Simulation summary

Experiment gives AgIO3 (Pca21) a band gap of 3.4 eV (approximate value). When orthorhombic AgIO3 (space group Pca2_1, No. 29) is calculated with GGA-PBE, the calculated band-gap energy is 2.30 eV.

Measurements on Na2O2 (P-62m) find a formation enthalpy of -510.9 kJ/mol, or -1.324 eV/atom (298 K). We ran SCAN on hexagonal Na2O2 (space group P-62m, No. 189) and found that its formation energy per atom is -1.24 eV/atom.

When HfRu (Pm-3m) is measured, the formation enthalpy is -183.6 kJ/mol (calorimetry). When CsCl-type HfRu is calculated with RPBE, the formation energy per atom is -0.77 eV/atom.

When monoclinic K3YF6 is calculated with HSE06+D3 (remark: the highest polar mode's), the long-wavelength transverse optical (TO) phonon frequency is 420 cm-1.